Relaxed structures from a DFT study of Ni on Y's site in YF3 (Pnma)

They can include metastable forms and reference structures, such as a clean host or a free molecule. Learned potentials proposed many of the starting structures, and made any amorphous part.

A periodic cell (F72NiY23, charge -1, atomic moments summing to 2 μB), relaxed in r2SCAN with forces of up to 0.13 eV/Å left:
96
Lattice="6.3732 -6.8609 4.3766 -6.3732 -6.8609 -4.3766 6.3732 0 -8.7532" pbc="T T T"
F 2.164 -6.492 -11.443
Y 2.346 -8.556 -10.681
F 1.055 -7.316 -9.231
F 3.026 -5.153 -9.128
Y 5.544 -8.582 -9.012
Y 5.548 -1.674 -9.003
Y 0.817 -5.158 -8.453
F 3.352 -8.583 -8.344
F 5.527 -10.801 -8.248
F 5.326 -6.428 -8.208
F 5.313 -3.864 -8.217
F -1.062 -6.467 -8.145
F 8.403 -10.76 -7.181
F 2.165 -10.73 -7.085
F 2.14 -6.438 -7.07
F 8.521 -6.427 -7.1
F 2.126 -3.864 -7.078
F 8.536 -3.874 -7.091
F 6.519 -8.549 -6.954
Y 4.12 -12.027 -6.877
F 0.14 -8.588 -6.929
F 6.496 -1.754 -6.902
Y 4.021 -5.141 -6.835
Y 2.363 -8.587 -6.292
Y 8.721 -8.608 -6.316
Y 2.352 -1.714 -6.292
F -0.156 -5.144 -6.152
F 6.237 -5.139 -6.165
F 4.286 -9.841 -6.082
F 6.092 -12.047 -5.952
F -2.164 -7.29 -6.006
F 4.249 -7.284 -6.029
F 4.232 -3.008 -6.024
F 4.218 -0.451 -5.983
F 1.057 -9.855 -4.91
F 7.425 -9.87 -4.916
F 1.049 -7.286 -4.893
F 7.441 -7.295 -4.914
F 1.03 -3.003 -4.904
F 7.447 -3.004 -4.884
F 3.067 -11.992 -4.768
F -3.447 -5.131 -4.826
F 3.036 -5.135 -4.756
F 9.428 -5.128 -4.774
Y -0.841 -8.575 -4.653
Y 5.555 -8.582 -4.661
Y 5.538 -1.717 -4.64
Y 0.857 -12.002 -4.109
Y 0.798 -5.134 -4.075
Y 7.237 -5.144 -4.093
F -3.019 -8.618 -3.972
F 3.335 -8.571 -4.022
F 9.678 -8.6 -3.986
F 3.32 -1.742 -3.969
F -1.098 -6.425 -3.86
F -1.113 -3.872 -3.869
F -1.044 -10.726 -3.835
F 5.313 -10.692 -3.794
F 11.585 -6.516 -3.834
F 5.332 -6.425 -3.848
F 5.332 -3.864 -3.847
F 2.142 -13.298 -2.758
F 2.142 -10.694 -2.746
F 2.141 -6.413 -2.729
F 8.529 -6.43 -2.724
F 2.121 -3.86 -2.709
F 0.153 -8.559 -2.607
F 6.521 -8.568 -2.585
F 0.13 -1.754 -2.604
Y 4.003 -12.002 -2.458
Y -2.464 -5.168 -2.495
Y 4.022 -5.123 -2.469
Y 2.362 -8.537 -1.961
Y 2.322 -1.699 -1.886
F -0.054 -11.98 -1.786
F -0.169 -5.145 -1.826
F 6.236 -5.138 -1.802
F 4.219 -9.835 -1.659
F 4.251 -7.273 -1.667
F -2.187 -3.029 -1.664
F 4.24 -2.998 -1.661
F -2.117 -9.869 -1.623
F -2.1 -7.307 -1.638
F 1.106 -9.757 -0.575
F 1.049 -7.264 -0.554
F 7.418 -7.293 -0.543
F 1.05 -3.029 -0.521
F 1.041 -0.5 -0.539
F 3.049 -5.149 -0.406
Y 5.528 -8.578 -0.268
Ni 0.974 -11.629 -0.04
Y 0.839 -5.138 0.267
F 3.334 -8.558 0.383
F 5.339 -6.423 0.547
Y 4.063 -5.15 1.958
F 4.232 -7.32 2.69

A periodic cell (F72NiY23, charge +1), relaxed in r2SCAN with forces of up to 0.24 eV/Å left:
96
Lattice="6.3732 -6.8609 4.3766 -6.3732 -6.8609 -4.3766 6.3732 0 -8.7532" pbc="T T T"
F 2.293 -6.546 -11.459
Y 2.363 -8.568 -10.688
F 1.022 -7.273 -9.294
F 2.999 -5.159 -9.115
Y 5.62 -1.815 -9.072
Y 5.536 -8.467 -9.016
F 3.348 -8.553 -8.365
Y 0.781 -5.146 -8.418
F 5.319 -3.898 -8.28
F 5.56 -10.662 -8.187
F -1.132 -6.474 -8.173
F 5.334 -6.398 -8.228
F 6.236 -12.896 -8.048
F 8.023 -10.946 -7.216
F 2.142 -10.72 -7.088
F 2.114 -6.419 -7.066
F 8.534 -3.894 -7.054
F 2.117 -3.847 -7.083
F 0.112 -8.553 -6.968
F 6.564 -8.496 -6.954
F 8.569 -6.405 -7.04
F 6.521 -1.763 -6.993
Y 4.068 -11.989 -6.829
Y 4.014 -5.133 -6.823
Y 2.331 -8.548 -6.328
Y 2.335 -1.713 -6.321
Y 8.744 -8.495 -6.225
F -0.208 -5.164 -6.18
F 6.252 -5.139 -6.192
F 4.322 -0.421 -6.213
F 4.262 -9.825 -6.12
F 4.249 -7.281 -6.067
F 4.245 -2.991 -6.083
F -2.255 -7.249 -5.987
F 5.956 -11.918 -5.827
F 1.038 -9.837 -4.957
F 7.453 -9.852 -4.933
F 1.021 -7.29 -4.884
F 7.453 -7.256 -4.863
F 0.982 -3.021 -4.92
F 7.445 -2.989 -4.897
F 3.096 -11.993 -4.794
F 3.019 -5.15 -4.778
Y -0.869 -8.577 -4.665
Y 5.552 -8.57 -4.684
F 9.586 -5.161 -4.672
Y 5.546 -1.699 -4.701
Y 0.874 -12.015 -4.26
F 3.333 -8.56 -4.056
Y 0.766 -5.147 -4.11
Y 7.216 -5.119 -4.105
F 3.311 -1.677 -4.105
F 9.729 -8.554 -4.005
F -2.975 -8.701 -3.937
F -1.147 -6.438 -3.871
F 5.313 -6.422 -3.87
F -1.207 -3.94 -3.887
F 5.311 -3.855 -3.893
F -0.969 -10.75 -3.783
F 5.267 -10.646 -3.754
F 2.079 -13.296 -2.833
F 2.083 -10.703 -2.815
F 2.13 -3.87 -2.779
F 2.119 -6.407 -2.736
F 8.499 -6.393 -2.669
F 0.139 -8.57 -2.562
F 6.499 -8.581 -2.61
F 0.048 -1.889 -2.607
Y 3.948 -12.014 -2.519
Y 4.002 -5.134 -2.507
Y -2.411 -5.226 -2.396
Y 2.348 -8.532 -2.061
Y 2.327 -1.74 -2.006
F 6.21 -5.133 -1.86
F -0.167 -5.184 -1.825
F -2.305 -3.068 -1.684
F 4.24 -2.998 -1.695
F -2.09 -9.88 -1.575
F 4.105 -9.892 -1.606
F -2.055 -7.309 -1.634
F 4.225 -7.295 -1.646
F -0.071 -11.854 -1.515
F 7.37 -7.329 -0.573
F 1.099 -3.139 -0.576
F 1.065 -0.692 -0.644
F 2.344 -12.054 -0.479
F 1.154 -9.816 -0.534
F 1.107 -7.312 -0.527
F 3.097 -5.16 -0.379
Y 5.487 -8.61 -0.272
Ni 0.734 -11.472 0.058
Y 0.878 -5.168 0.281
F 3.35 -8.562 0.501
F 5.413 -6.414 0.662
Y 4.049 -5.111 1.931
F 4.337 -7.231 2.863

A periodic cell (F72NiY23, charge +1, atomic moments summing to 1.9 μB), relaxed in r2SCAN with forces of up to 0.20 eV/Å left:
96
Lattice="6.3732 -6.8609 4.3766 -6.3732 -6.8609 -4.3766 6.3732 0 -8.7532" pbc="T T T"
F 2.166 -6.5 -11.502
Y 2.361 -8.589 -10.653
F 1.054 -7.303 -9.27
F 2.996 -5.17 -9.162
Y 5.563 -8.509 -9.02
Y 5.535 -1.734 -9.015
F 3.356 -8.576 -8.375
Y 0.807 -5.162 -8.432
F 5.296 -3.87 -8.256
F 5.729 -10.849 -8.178
F -1.083 -6.47 -8.157
F 5.318 -6.4 -8.244
F 8.259 -10.859 -7.245
F 2.144 -10.738 -7.079
F 2.136 -6.432 -7.08
F 8.525 -6.396 -7.07
F 2.124 -3.865 -7.094
F 8.543 -3.867 -7.066
F 6.544 -8.519 -6.98
Y 4.076 -12.037 -6.868
F 0.128 -8.567 -6.946
F 6.514 -1.752 -6.941
Y 4.021 -5.14 -6.819
Y 2.357 -8.576 -6.324
Y 8.713 -8.532 -6.281
Y 2.326 -1.733 -6.309
F 4.306 -9.854 -6.155
F -0.184 -5.137 -6.173
F 6.247 -5.13 -6.195
F 4.255 -7.29 -6.062
F 4.235 -2.998 -6.051
F 6.083 -12.083 -5.965
F -2.207 -7.26 -5.982
F 4.206 -0.451 -6.011
F 7.427 -9.886 -4.967
F 1.054 -9.839 -4.942
F 1.044 -7.281 -4.896
F 7.432 -7.28 -4.898
F 1.001 -3.005 -4.895
F 7.439 -3 -4.888
F 3.112 -11.994 -4.776
F 3.026 -5.126 -4.767
Y 5.549 -8.582 -4.687
F 9.48 -5.13 -4.739
Y -0.835 -8.566 -4.647
Y 5.529 -1.718 -4.647
Y 0.905 -12.007 -4.243
F 3.34 -8.588 -4.057
Y 0.795 -5.138 -4.107
Y 7.218 -5.138 -4.105
F 9.67 -8.578 -4.009
F 3.317 -1.746 -3.986
F -2.992 -8.643 -3.929
F -1.122 -6.41 -3.865
F 5.31 -6.428 -3.862
F -1.151 -3.887 -3.863
F 5.317 -3.861 -3.862
F 5.293 -10.698 -3.826
F 11.63 -6.536 -3.804
F -0.93 -10.746 -3.718
F 2.109 -13.311 -2.795
F 2.1 -10.706 -2.783
F 2.145 -6.402 -2.742
F 8.502 -6.42 -2.701
F 2.119 -3.865 -2.711
F 6.502 -8.598 -2.613
F 0.14 -8.52 -2.584
Y 3.981 -12.003 -2.503
Y 4.015 -5.126 -2.486
F 0.102 -1.771 -2.543
Y -2.391 -5.185 -2.426
Y 2.362 -8.518 -2.021
Y 2.35 -1.729 -1.927
F -0.167 -5.144 -1.819
F 6.219 -5.137 -1.835
F -2.111 -7.306 -1.65
F -2.277 -3.045 -1.684
F -2.065 -9.907 -1.556
F 4.174 -9.857 -1.646
F 4.247 -7.268 -1.627
F 4.255 -3.007 -1.633
F 0.134 -12.045 -1.428
F 1.131 -9.719 -0.584
F 7.394 -7.321 -0.568
F 1.08 -7.243 -0.552
F 2.683 -11.982 -0.473
F 1.073 -3.03 -0.515
F 1.079 -0.52 -0.519
F 3.103 -5.135 -0.355
Y 5.503 -8.585 -0.249
Ni 1 -11.498 0.047
Y 0.849 -5.13 0.272
F 3.335 -8.56 0.439
F 5.435 -6.398 0.66
Y 4.036 -5.132 1.927
F 4.255 -7.282 2.732

A periodic cell (F72NiY23, charge +1, atomic moments summing to 3.9 μB), relaxed in r2SCAN with forces of up to 0.19 eV/Å left:
96
Lattice="6.3732 -6.8609 4.3766 -6.3732 -6.8609 -4.3766 6.3732 0 -8.7532" pbc="T T T"
F 1.911 -6.312 -11.553
Y 2.357 -8.586 -10.641
F 1.07 -7.271 -9.279
F 3.014 -5.133 -9.094
Y 5.587 -8.461 -9.045
Y 5.527 -1.763 -8.999
F 3.346 -8.569 -8.363
Y 0.829 -5.133 -8.365
F 5.332 -6.381 -8.255
F 5.507 -13.335 -8.178
F -1.083 -6.452 -8.204
F 5.335 -3.871 -8.216
F 6.112 -11.096 -7.987
F 2.125 -10.748 -7.063
F 8.596 -10.649 -7.127
F 2.135 -6.432 -7.054
F 8.543 -6.389 -7.056
F 8.586 -3.852 -7.054
F 0.127 -8.539 -6.981
F 6.516 -8.536 -6.978
F 2.129 -3.863 -7.048
Y 4.016 -12.056 -6.861
F 6.544 -1.763 -6.929
Y 4.043 -5.149 -6.807
Y 2.345 -8.583 -6.303
Y 8.732 -8.581 -6.32
Y 2.33 -1.728 -6.293
F 4.322 -9.894 -6.203
F -0.193 -5.138 -6.181
F 6.265 -5.134 -6.184
F 4.256 -7.308 -6.071
F 4.248 -3.001 -6.052
F 4.244 -0.451 -6.072
F -2.211 -7.249 -6.027
F 6.031 -12.109 -5.907
F -5.312 -7.303 -4.951
F 7.412 -9.906 -4.939
F 1 -9.831 -4.945
F 1.003 -7.275 -4.907
F 7.443 -7.307 -4.904
F 1.013 -3.006 -4.885
F 7.463 -3.007 -4.874
F 3.07 -12.002 -4.796
F 3.028 -5.136 -4.763
Y 5.55 -8.59 -4.691
Y -0.876 -8.54 -4.652
F 9.549 -5.131 -4.676
Y 5.552 -1.733 -4.679
Y 0.84 -11.998 -4.182
F 3.323 -8.615 -4.081
Y 7.209 -5.16 -4.106
Y 0.777 -5.143 -4.087
F 9.698 -8.581 -3.974
F 3.334 -1.729 -4.026
F -3.042 -8.55 -3.929
F -1.177 -6.372 -3.872
F 5.318 -6.432 -3.885
F -1.151 -3.864 -3.862
F 5.325 -3.861 -3.861
F -1.015 -10.706 -3.764
F 5.274 -10.697 -3.824
F 2.106 -13.305 -2.806
F 2.089 -10.691 -2.806
F 2.133 -6.424 -2.76
F 8.497 -6.435 -2.716
F 2.116 -3.872 -2.72
F 6.502 -8.609 -2.601
F 0.075 -8.449 -2.591
F 0.131 -1.738 -2.583
Y 3.951 -11.983 -2.507
Y 4.01 -5.146 -2.487
Y -2.418 -5.093 -2.402
Y 2.324 -8.549 -1.979
Y 2.34 -1.735 -2.005
F -0.165 -5.122 -1.812
F 6.214 -5.149 -1.831
F 4.239 -7.3 -1.696
F -2.229 -7.247 -1.659
F 4.227 -2.983 -1.652
F -0.068 -12.042 -1.639
F 4.147 -9.887 -1.629
F -2.107 -2.985 -1.622
F -2.049 -9.897 -1.495
F 1.035 -9.678 -0.58
F 7.399 -7.304 -0.565
F 1.095 -7.198 -0.554
F 2.576 -12.01 -0.526
F 1.087 -2.97 -0.517
F 3.08 -5.129 -0.391
Y 5.506 -8.575 -0.279
Ni 0.863 -12.391 0.074
Y 0.884 -5.111 0.283
F 3.357 -8.492 0.408
F 5.354 -6.41 0.564
Y 4.078 -5.155 1.957
F 4.265 -7.282 2.777

A periodic cell (F72NiY23, charge +3), relaxed in r2SCAN with forces of up to 0.17 eV/Å left:
96
Lattice="6.3732 -6.8609 4.3766 -6.3732 -6.8609 -4.3766 6.3732 0 -8.7532" pbc="T T T"
F 1.84 -6.218 -11.63
Y 2.299 -8.626 -10.706
F 1.056 -7.246 -9.379
F 2.996 -5.115 -9.201
Y 5.444 -8.461 -9.05
Y 5.547 -1.791 -9.029
F 3.278 -8.561 -8.407
Y 0.823 -5.125 -8.449
F 5.101 -10.592 -8.346
F 5.302 -6.38 -8.323
F 5.331 -3.888 -8.295
F 5.737 -13.14 -8.203
F -1.073 -6.448 -8.208
F 7.091 -10.91 -8.123
F 2.12 -10.709 -7.09
F 6.558 -8.588 -7.051
F 2.132 -6.416 -7.101
F 8.554 -6.393 -7.081
F 8.515 -3.889 -7.1
F 2.146 -3.844 -7.112
F 0.136 -8.545 -6.992
F 6.525 -1.738 -7.015
Y 4.025 -11.969 -6.834
Y 4.033 -5.136 -6.826
Y 2.329 -8.546 -6.31
Y 8.747 -8.466 -6.259
Y 2.36 -1.709 -6.338
F 6.256 -5.151 -6.232
F -0.174 -5.15 -6.192
F 4.304 -0.416 -6.178
F 4.274 -7.296 -6.117
F 4.273 -2.983 -6.099
F 4.224 -9.834 -6.046
F -2.173 -7.276 -6.019
F 6.021 -11.919 -5.94
F 7.444 -9.856 -4.988
F 1.036 -9.825 -4.924
F -5.222 -7.35 -4.942
F 1.016 -7.301 -4.874
F 7.425 -7.265 -4.923
F 1.047 -2.994 -4.918
F 7.422 -2.997 -4.929
F 3.102 -11.971 -4.756
F 3.044 -5.162 -4.784
Y 5.55 -8.559 -4.7
F 9.484 -5.151 -4.738
Y 5.549 -1.694 -4.696
Y -0.864 -8.574 -4.612
Y 0.895 -11.999 -4.23
Y 0.836 -5.144 -4.152
Y 7.203 -5.128 -4.114
F 3.347 -1.699 -4.086
F -3.059 -8.554 -3.972
F 9.72 -8.558 -4.033
F 3.341 -8.529 -4.023
F 5.318 -6.417 -3.889
F -1.088 -3.889 -3.858
F 5.308 -3.843 -3.878
F 5.31 -10.654 -3.785
F -1.101 -6.427 -3.829
F -0.946 -10.748 -3.729
F 2.124 -13.314 -2.805
F 2.159 -3.875 -2.759
F 2.078 -10.675 -2.708
F 2.13 -6.416 -2.708
F 8.508 -6.402 -2.716
F 6.519 -8.586 -2.619
F 0.149 -1.733 -2.554
Y 3.995 -12.008 -2.528
Y 4.04 -5.145 -2.492
F 0.139 -8.665 -2.409
Y -2.272 -5.139 -2.378
Y 2.405 -1.768 -2.054
Y 2.411 -8.519 -2.006
F -0.096 -5.162 -1.816
F 6.232 -5.134 -1.841
F -2.156 -9.826 -1.705
F -2.299 -7.256 -1.707
F 4.292 -7.284 -1.673
F -2.108 -2.976 -1.681
F 4.175 -9.893 -1.599
F 4.268 -3.008 -1.633
F 0.124 -12.048 -1.511
F 7.421 -7.303 -0.585
F 1.099 -2.983 -0.551
F 2.636 -12.083 -0.515
F 1.095 -7.422 -0.486
F 3.1 -5.154 -0.378
Y 5.549 -8.575 -0.265
Ni 0.978 -12.544 -0.001
Y 0.883 -5.164 0.247
F 3.357 -8.472 0.393
F 5.423 -6.402 0.635
F 2.454 -10.519 1.491
Y 4.042 -5.132 1.911
F 4.319 -7.223 2.814

A periodic cell (F72NiY23, charge -3), relaxed in r2SCAN with forces of up to 0.19 eV/Å left:
96
Lattice="6.3732 -6.8609 4.3766 -6.3732 -6.8609 -4.3766 6.3732 0 -8.7532" pbc="T T T"
F 2.17 -6.46 -11.376
Y 2.317 -8.501 -10.697
F 1.015 -7.3 -9.231
Y 5.58 -8.578 -9.07
F 3.053 -5.135 -9.086
Y 5.577 -1.682 -9.02
Y 0.817 -5.14 -8.497
F 3.308 -8.508 -8.36
F 5.338 -6.414 -8.195
F 5.33 -3.851 -8.196
F 5.154 -10.532 -8.066
F -1.049 -6.456 -8.13
F 2.146 -10.723 -7.1
F 2.113 -6.423 -7.082
F 8.511 -6.43 -7.096
F 2.113 -3.869 -7.088
F 8.508 -3.86 -7.106
F 8.567 -10.641 -6.988
Y 4.068 -12.044 -6.851
F 0.148 -8.617 -6.942
F 6.483 -8.512 -6.905
Y 4.012 -5.145 -6.872
F 6.464 -1.765 -6.881
Y 2.36 -8.576 -6.315
Y 8.734 -8.599 -6.308
Y 2.348 -1.734 -6.324
F -0.118 -5.146 -6.137
F 6.202 -5.135 -6.144
F 6.04 -12.014 -5.953
F 4.192 -9.837 -5.952
F -2.076 -7.341 -6.005
F 4.219 -7.273 -6.031
F 4.217 -3.013 -6.038
F 4.157 -0.462 -5.905
F 1.081 -9.864 -4.917
F 7.389 -9.843 -4.87
F 1.073 -7.307 -4.923
F 7.425 -7.287 -4.89
F 1.074 -2.998 -4.933
F 7.426 -2.99 -4.882
F 3.059 -11.988 -4.817
F 3.042 -5.143 -4.778
F 9.33 -5.142 -4.775
Y 5.532 -8.574 -4.66
F -3.033 -5.155 -4.724
Y -0.816 -8.591 -4.629
Y 5.522 -1.722 -4.632
Y 0.905 -12.031 -4.169
Y 0.827 -5.141 -4.068
Y 7.207 -5.14 -4.11
F -3.013 -8.596 -3.997
F 9.645 -8.634 -4.015
F 3.334 -8.548 -3.973
F 5.311 -6.425 -3.866
F 5.304 -3.863 -3.854
F 3.355 -1.801 -3.937
F -1.006 -10.719 -3.834
F 5.32 -10.694 -3.758
F -0.984 -6.467 -3.819
F -0.993 -3.824 -3.834
F 11.457 -6.651 -3.712
F 2.295 -13.35 -2.807
F 2.141 -6.438 -2.753
F 2.179 -10.719 -2.733
F 8.504 -6.441 -2.724
F 2.148 -3.856 -2.739
F 0.182 -8.588 -2.59
F 6.513 -8.548 -2.577
F 0.206 -1.694 -2.646
Y 4.011 -5.151 -2.468
Y -2.464 -5.13 -2.549
Y 4.033 -12.008 -2.377
F 0.127 -12.355 -2.163
Y 2.372 -8.583 -1.886
F 6.251 -5.139 -1.855
Y 2.364 -1.702 -1.865
F -0.141 -5.134 -1.819
F -2.233 -9.736 -1.7
F 4.249 -7.298 -1.723
F -2.049 -2.976 -1.658
F 4.261 -9.83 -1.635
F -2.072 -7.255 -1.647
F 4.266 -3.035 -1.637
Ni -0.376 -11.463 -0.665
F 7.464 -7.303 -0.555
F 1.058 -7.208 -0.577
F 1.055 -3.059 -0.562
F 2.985 -5.143 -0.491
F 1.077 -0.587 -0.502
F 1.169 -9.653 -0.433
Y 5.553 -8.557 -0.274
Y 0.851 -5.135 0.278
F 3.392 -8.515 0.391
F 5.272 -6.417 0.364
Y 4.117 -5.126 2.004
F 4.266 -7.314 2.681

A periodic cell (F72NiY23, charge -2, atomic moments summing to 1 μB), relaxed in r2SCAN with forces of up to 0.15 eV/Å left:
96
Lattice="6.3732 -6.8609 4.3766 -6.3732 -6.8609 -4.3766 6.3732 0 -8.7532" pbc="T T T"
F 2.223 -6.497 -11.369
Y 2.37 -8.539 -10.659
F 1.032 -7.305 -9.224
F 3.065 -5.147 -9.068
Y 5.565 -8.668 -9.003
Y 5.566 -1.628 -9.003
Y 0.812 -5.148 -8.469
F 3.304 -8.551 -8.378
F 5.144 -10.642 -8.227
F 5.336 -6.442 -8.193
F 5.335 -3.853 -8.193
F -1.074 -6.46 -8.14
F 2.156 -10.721 -7.126
F 2.119 -6.43 -7.064
F 8.484 -6.441 -7.127
F 2.12 -3.865 -7.064
F 8.484 -3.853 -7.127
F 8.598 -10.658 -6.992
Y 4.116 -12.007 -6.884
F 0.13 -8.59 -6.942
F 6.509 -8.577 -6.916
Y 4.016 -5.149 -6.852
F 6.508 -1.718 -6.916
Y 2.354 -8.586 -6.306
Y 8.743 -8.617 -6.282
Y 2.352 -1.71 -6.307
F 6.219 -5.147 -6.159
F -0.145 -5.148 -6.141
F 4.215 -9.831 -5.986
F -2.147 -7.3 -6
F 4.229 -7.285 -6.031
F 4.229 -3.011 -6.032
F 4.215 -0.464 -5.985
F 6.071 -12.009 -5.943
F 1.052 -9.869 -4.939
F -5.292 -7.265 -4.949
F 1.066 -7.302 -4.909
F 7.422 -7.298 -4.904
F 9.343 -5.147 -4.861
F 1.066 -2.994 -4.909
F 7.422 -2.997 -4.904
F 3.026 -12.009 -4.814
F 7.404 -9.851 -4.848
F 3.047 -5.147 -4.75
Y 5.532 -8.582 -4.65
F -3.11 -5.149 -4.667
Y -0.835 -8.578 -4.647
Y 5.533 -1.713 -4.65
Y 0.84 -12.008 -4.129
Y 0.823 -5.148 -4.084
Y 7.226 -5.148 -4.109
F -3.033 -8.608 -3.997
F 9.677 -8.607 -4.002
F 3.328 -8.543 -3.971
F 3.328 -1.753 -3.971
F -1.081 -10.726 -3.934
F 11.516 -6.515 -3.851
F 5.319 -6.429 -3.855
F 5.319 -3.866 -3.856
F 5.299 -10.698 -3.764
F -1.01 -6.454 -3.817
F -1.011 -3.843 -3.818
F 2.173 -13.324 -2.796
F 2.173 -10.694 -2.796
F 2.129 -6.426 -2.711
F 8.531 -6.436 -2.749
F 2.128 -3.869 -2.711
F 0.181 -8.62 -2.625
F 6.504 -8.566 -2.566
F 0.181 -1.677 -2.626
Y -2.421 -5.148 -2.469
Y 4.024 -5.148 -2.473
Y 4.011 -12.008 -2.416
F -0.195 -12.009 -1.979
Y 2.344 -8.587 -1.9
Y 2.343 -1.709 -1.9
F -0.134 -5.148 -1.798
F 6.243 -5.148 -1.833
F -2.135 -9.863 -1.72
F 4.24 -7.297 -1.689
F 4.24 -2.999 -1.689
F 4.227 -9.857 -1.624
F -2.038 -7.332 -1.631
F -2.037 -2.964 -1.632
Ni 1.228 -12.008 -0.555
F 1.083 -9.892 -0.572
F 7.426 -7.287 -0.563
F 1.04 -7.312 -0.542
F 1.04 -2.984 -0.542
F 3.023 -5.148 -0.418
Y 5.539 -8.579 -0.272
Y 0.814 -5.148 0.261
F 3.342 -8.549 0.381
F 5.292 -6.43 0.443
Y 4.005 -5.147 1.888
F 4.239 -7.294 2.656

A periodic cell (F72NiY23, atomic moments summing to 1 μB), relaxed in r2SCAN with forces of up to 0.11 eV/Å left:
96
Lattice="6.3732 -6.8609 4.3766 -6.3732 -6.8609 -4.3766 6.3732 0 -8.7532" pbc="T T T"
F 2.213 -6.501 -11.451
Y 2.351 -8.562 -10.669
F 1.055 -7.315 -9.236
F 3.013 -5.166 -9.126
Y 5.563 -8.514 -9.02
Y 5.558 -1.68 -8.995
F 3.367 -8.573 -8.36
Y 0.803 -5.167 -8.443
F 5.716 -10.84 -8.199
F 5.329 -6.403 -8.228
F 5.298 -3.861 -8.248
F -1.082 -6.475 -8.148
F 8.259 -10.86 -7.273
F 2.163 -10.743 -7.074
F 2.134 -6.434 -7.068
F 8.528 -6.399 -7.076
F 2.113 -3.863 -7.089
F 8.555 -3.869 -7.064
F 6.544 -8.523 -6.979
Y 4.112 -12.064 -6.869
F 0.127 -8.575 -6.935
F 6.504 -1.768 -6.9
Y 4.015 -5.135 -6.828
Y 2.36 -8.581 -6.319
Y 8.721 -8.541 -6.287
Y 2.332 -1.731 -6.302
F -0.186 -5.145 -6.165
F 6.245 -5.125 -6.186
F 4.312 -9.851 -6.144
F 4.258 -7.287 -6.055
F -2.209 -7.26 -5.981
F 4.227 -3.008 -6.042
F 4.201 -0.463 -5.993
F 6.08 -12.075 -5.943
F 7.432 -9.885 -4.969
F 1.056 -9.843 -4.938
F 1.044 -7.282 -4.893
F 7.435 -7.281 -4.908
F 0.997 -3.011 -4.902
F 7.456 -3.003 -4.869
F 3.106 -11.993 -4.779
F 3.025 -5.128 -4.766
Y -0.841 -8.568 -4.655
Y 5.555 -8.584 -4.682
F 9.466 -5.126 -4.748
Y 5.533 -1.721 -4.651
Y 0.899 -12.004 -4.212
F 3.345 -8.58 -4.055
Y 0.788 -5.136 -4.094
Y 7.229 -5.136 -4.099
F 9.665 -8.582 -4.004
F 3.314 -1.752 -3.977
F -2.981 -8.652 -3.93
F -1.125 -6.417 -3.864
F 5.319 -6.426 -3.856
F -1.167 -3.9 -3.873
F 5.324 -3.862 -3.859
F 5.298 -10.69 -3.809
F 11.608 -6.521 -3.822
F -0.955 -10.74 -3.744
F 2.116 -13.3 -2.804
F 2.122 -10.688 -2.79
F 2.148 -6.404 -2.743
F 8.51 -6.426 -2.709
F 2.116 -3.865 -2.712
F 6.51 -8.59 -2.613
F 0.152 -8.524 -2.599
F 0.095 -1.798 -2.581
Y 3.983 -12.004 -2.504
Y 4.014 -5.117 -2.483
Y -2.417 -5.199 -2.423
Y 2.372 -8.513 -2.014
Y 2.316 -1.709 -1.906
F -0.169 -5.15 -1.823
F 6.225 -5.133 -1.824
F -2.285 -3.055 -1.686
F -2.07 -9.898 -1.558
F 4.182 -9.852 -1.647
F -2.08 -7.312 -1.637
F 4.254 -7.264 -1.634
F 4.245 -3.003 -1.641
F 0.084 -11.977 -1.523
F 1.128 -9.707 -0.593
F 7.393 -7.315 -0.568
F 1.077 -7.237 -0.556
F 2.676 -11.988 -0.506
F 1.068 -3.047 -0.516
F 1.061 -0.552 -0.53
F 3.094 -5.14 -0.369
Y 5.506 -8.587 -0.245
Ni 0.979 -11.513 0.003
Y 0.851 -5.12 0.276
F 3.326 -8.559 0.419
F 5.421 -6.398 0.643
Y 4.053 -5.138 1.95
F 4.246 -7.303 2.703
